Simulation summary

ZrNi2P2 (space group #164) by LDA => ΔHf -1.0 eV per atom
HfPb2GeO8 (space group #44) by r²SCAN => ΔHf -1.8 eV per atom
HfRePtSe6 (space group #156) by r²SCAN (remark: doubtful: it includes the strain energy of another functional's geometry) => ΔHf -0.7 eV per atom
NiAu2 (space group #139) by AM05 => ΔHf 0.0 eV per atom
Ca3MgF8 (space group #71) by LDA => ΔHf -3.9 eV per atom
Hf2Nb2CN3 (space group #47) by HSE06 (remark: doubtful: it includes the strain energy of another functional's geometry) => ΔHf -1.4 eV per atom
KAlGeO4 (space group #82) by SevenNet-0+D3(BJ) (machine-learned potential) => ΔHf -2.3 eV per atom
AgBr (space group P42/mnm) by PBEsol => ΔHf -0.4 eV per atom [expt.: AgBr (rock-salt, Fm-3m): formation enthalpy = -100.6 kJ/mol (298 K)]
As2OSe2 (space group #4) by SevenNet-0+D3(BJ) (machine-learned potential) => ΔHf -0.4 eV per atom
CsRbLi2Hg2S4 (space group #35) by r²SCAN => ΔHf -1.1 eV per atom
HgCd4SSe4 (space group R3m) by SOGGA => ΔHf -0.5 eV per atom
B4PAs2Sb (space group #160) by SevenNet-l3i5 (machine-learned potential) => ΔHf 0.0 eV per atom
Ba4TeS3 (space group Pm-3m) by PBEsol => ΔHf -2.0 eV per atom
W2MoPd (space group P4/mmm) by vdW-DF2 => ΔHf 0.3 eV per atom
HfFeCoGa (space group #216) by mBEEF => ΔHf -0.5 eV per atom
LaSeO3H (space group P21/m) by r²SCAN+D4 => ΔHf -1.7 eV per atom
Ga2Al2NSb3 (space group #160) by LDA (remark: doubtful: it includes the strain energy of another functional's geometry) => ΔHf 0.0 eV per atom
PbGe3 (space group #122) by PBEsol => ΔHf 0.2 eV per atom
Cu2HgSiS4 (space group #121) by r²SCAN => ΔHf -0.5 eV per atom
2H delafossite AuAlO2 by vdW-DF2 => ΔHf -2.2 eV per atom
Ca2Cu2NAs (space group P-6m2) by PET-OMAD-S (machine-learned potential) => ΔHf -0.4 eV per atom
Sb5AlN3P3 (space group #156) by LAK (remark: doubtful: it includes the strain energy of another functional's geometry) => ΔHf 0.2 eV per atom
Sc3HfZr2P6 (space group C2/m) by r²SCAN+rVV10+SOC => ΔHf -1.6 eV per atom
Fe2Pt3Ni (space group C2/m) by r²SCAN => ΔHf -0.3 eV per atom
CuInS2 (copper indium disulfide) (space group #160) by PBEsol => ΔHf -0.4 eV per atom [expt.: CuInS2 (I-42d): formation enthalpy = -222 kJ/mol (give or take 0.034, from 902 to 1,110 K, by Knudsen-cell mass spectrometry)]
Fr2RbH3 (space group #139) by PBEsol+SOC (remark: doubtful: it includes the strain energy of another functional's geometry) => ΔHf -0.1 eV per atom
CaBr2Cl2 (space group #2) by rVV10 (remark: doubtful: it includes the strain energy of another functional's geometry) => ΔHf -1.6 eV per atom
Hf3AlN2 (space group #71) by PBEsol => ΔHf -0.9 eV per atom
CdGa2Se2 (space group #166) by HSE06 => ΔHf -0.4 eV per atom
CdY2ScN (space group P4/mmm) by PET-OMAD-S (machine-learned potential) => ΔHf -1.0 eV per atom
Be2CdSe2Te (space group #36) by HSE06 => ΔHf -0.7 eV per atom
MgPb3O4 (space group #215) by r²SCAN => ΔHf -1.3 eV per atom